| crystal | space group | system | experiment | theory | remark | result |
|---|---|---|---|---|---|---|
| Nb2Pd | I4/mcm | on the lattice of Nb2Ni | - | HSE12 | - | DOS within ~0.2 eV of EF 0.770 states/eV per atom |
| ordered Ga0.2Al0.8N | #160 | P = 4 GPa | - | HSE06 | - | computed direct band gap 4.691 eV |
| Ag6Mg2B | #225 | - | - | PET-MAD-S 1.6 (machine-learned potential) | - | mean atomic volume 16.7 Å³/atom |
| MgZn5S4Te2 | P3m1 | - | - | HSE12s | - | computed direct band gap 1.253 eV |
| ordered Cd0.25Hg0.25Zn0.5Te | #8 | +2% [100] uniaxial strain, lateral dimensions fixed | - | PBEsol | - | computed bandgap energy 0.29 eV |
| Ti2CuRu | #225 | - | - | PBEsol | - | mean atomic volume 14.1 Å³/atom |
| SnPb2CdTe4 | #10 | - | - | PBEsol | - | softest optical mode frequency at q = 0 (negative if unstable) 24.47 cm-1 |
| ordered Mg0.5Zn0.5O | #129 | (001) biaxial strain, ε∥ = -3%, ε⊥ = 0 | Mg0.5Zn0.5O (alloy, P63mc): band gap = 4.5 eV (film) | DD-RSH-CAM | - | computed direct band gap 6.659 eV |
| ZrWSn2Se8 | C2/m | - | - | PET-MAD-S 1.6 (machine-learned potential) | - | formation energy per atom -0.66 eV atom⁻¹ |
| LiNbO3-type ZnGeO3 | - | +3.6% shear deformation between [1-100] and [11-20] | - | N12 | - | mean electronic dielectric constant ε∞ 4.437; mean long-wavelength refractive index 2.107 |
| Au5Ag3 | #38 | - | - | r2SCAN | - | formation energy per atom -0.06 eV atom⁻¹ |
| Pb3Sn2Se2Te3 | R3m | - | - | HISS | - | computed bandgap energy 0.55 eV |
| Co3MoSi4 | #146 | - | - | LDA | - | formation energy per atom -0.54 eV atom⁻¹ |
| Si | Ia-3 | +1% biaxial strain in the (111) plane, other dimensions held | - | LAK | - | ΔE vs. the undeformed cell 2.541 meV/atom; direction-averaged in-plane stress σip (positive for tension) 2.212 GPa |
| WMoSi2 | Imm2 | - | - | r²SCAN+D3(BJ)-ATM+SOC | - | formation energy per atom -0.16 eV atom⁻¹ |
| Al2Pt3Mo | #123 | fixed MoRu3Al2 cell | - | LDA (VWN) | - | computed bandgap energy 0.00 eV |
| Cd2Zn2S3Se | Cmm2 | +3.6% uniaxial strain along [010], other dimensions held | - | r²SCAN+D3(BJ) | - | mean electronic dielectric constant ε∞ 5.792; mean long-wavelength refractive index 2.407 |
| Sr2PtO4 | Cmmm | - | - | r2SCAN | - | formation energy per atom -2.08 eV atom⁻¹ |
| V2CuAl | P4/mmm | - | - | AM05 | - | mean atomic volume 12.8 Å³/atom |
| Ga2Al2N2AsSb | #25 | - | - | HISS | - | computed bandgap energy 0.00 eV |
| ordered BaTeSe0.5S0.5 | #1 | (001) biaxial strain, ε∥ = +2.4%, ε⊥ = 0 | - | vdW-DF | - | ΔE vs. the undeformed cell 8.621 meV/atom; direction-averaged in-plane stress σip (positive for tension) 1.370 GPa |
| Ta4CP2N | #164 | - | - | vdW-DF3-opt2 | - | DOS within ~0.2 eV of EF 0.457 states/eV per atom |
| GeSi2 | #141 | - | - | PET-MAD-S 1.6 (machine-learned potential) | - | mean atomic volume 21.0 Å³/atom |
| InGa2NAs2 | Imm2 | - | - | mBEEF | - | computed bandgap energy 0.00 eV |
| WZr2HfN4 | #25 | - | - | HSEsol | - | DOS within ~0.2 eV of EF 0.272 states/eV per atom |
| GaMnSi | #139 | - | - | HSE12s | - | computed bandgap energy 0.00 eV |
| In | I4/mmm | +2% uniaxial strain along [001] | - | PBEsol+D3(BJ) | doubtful: the k-mesh, or the interpolation on it, may be too coarse | ΔE vs. the undeformed cell 0.675 meV/atom; applied uniaxial stress (σ > 0 for tension) 0.295 GPa |
| NaICl6 | #148 | - | - | r²SCAN0+SOC | - | mean atomic volume 27.8 Å³/atom |
| Zr2DyN3 | #164 | - | - | HSE06 | - | mean atomic volume 12.7 Å³/atom |
| WTe2 | R3m | - | - | optPBE-vdW | - | mean atomic volume 27.2 Å³/atom |
| GaAl2N3 | I-4m2 | at 3 GPa | - | PBEsol | without LO-TO splitting | top zone-centre optical mode 778 cm-1 |
| Cs2AsF5 | I4mm | - | - | PBEsol | - | G_Hill 6.83 GPa; Young's modulus (Voigt–Reuss–Hill average) 18.06 GPa; stiffness matrix element C11 24.12 GPa; stiffness matrix element C12 10.24 GPa; stiffness matrix element C13 13.51 GPa |